{"formula": "InGaAlSb3", "sg": "Imm2, #44", "xc": "DFT (LDA)", "computed band gap E_g [eV]": 0.26}
{"formula": "ordered Hf0.25Ti0.75O2", "sg": "P2/m, #10", "xc": "DFT-HSE06", "computed band gap E_g [eV]": 3.51}
{"formula": "ordered PbZr0.5Ti0.5O3", "sg": "Imm2, #44", "case": "+4.5% shear strain between [010] and [001]", "xc": "revPBE", "computed band gap E_g [eV]": 2.53}
{"formula": "Li2SnTeO6", "sg": "R3, #146", "experimental value": "Li2SnTeO6 (Pnn2): band gap = 4.0 eV", "xc": "DFT-HSE06", "computed band gap E_g [eV]": 3.13}
{"formula": "ordered Sn0.375Ge0.625Se0.875Te0.125", "sg": "Pm, #6", "case": "+5.4% shear strain between [100] and [010]", "xc": "rev-vdW-DF2", "computed band gap E_g [eV]": 0.47}
{"formula": "NaSr3BiO6", "sg": "R-3c", "case": "-1.2% uniaxial strain along [1-100]", "xc": "DFT-PBEsol", "computed band gap E_g [eV]": 1.72}
{"formula": "InGaAl2Sb4", "sg": "P-4m2", "case": "+2% uniaxial strain along [110]", "xc": "PBE+D3(BJ)", "computed band gap E_g [eV]": 0.21}
{"formula": "Na2Sb4O11", "sg": "R-3c", "xc": "DFT-HSE06", "computed band gap E_g [eV]": 2.77}
{"formula": "SnMoS4", "sg": "P-6m2", "case": "+1.5% uniaxial strain along [0001]", "xc": "GW (G0W0 from PBE)", "computed band gap E_g [eV]": 0.47}
{"formula": "NbW3Se8", "sg": "Pmm2", "case": "-2% uniaxial strain along [100]", "xc": "PBE+D3(BJ)", "computed band gap E_g [eV]": 0.00}
{"formula": "SnSSe", "sg": "R3m, #160", "case": "+0.8% uniaxial strain along [1-100]", "experimental value": "SnSSe (alloy, P-3m1): band gap = 1.59 eV (nanostructure, diffuse reflectance)", "xc": "PBE0@PBE", "computed band gap E_g [eV]": 1.83}
{"formula": "TiSnTaSe6", "case": "2D sheet", "xc": "optB88-vdW", "computed band gap E_g [eV]": 0.00}
{"formula": "SnO2", "sg": "P3_121, #152", "experimental value": "SnO2 (P42/mnm): band gap = 3.7 eV (n-type)", "xc": "PBEsol0", "computed band gap E_g [eV]": 3.99}
{"formula": "ordered Ta0.5Nb0.5VO5", "sg": "Amm2, #38", "case": "+3% biaxial strain in the (001) plane, other dimensions held", "xc": "TPSS", "computed band gap E_g [eV]": 1.70}
{"formula": "ScGe2SbTe5", "sg": "P3m1, #156", "xc": "rev-vdW-DF2", "computed band gap E_g [eV]": 0.40}
{"formula": "double perovskite Ba2ScNbO6", "sg": "Fm-3m", "xc": "mBJ", "computed band gap E_g [eV]": 3.63}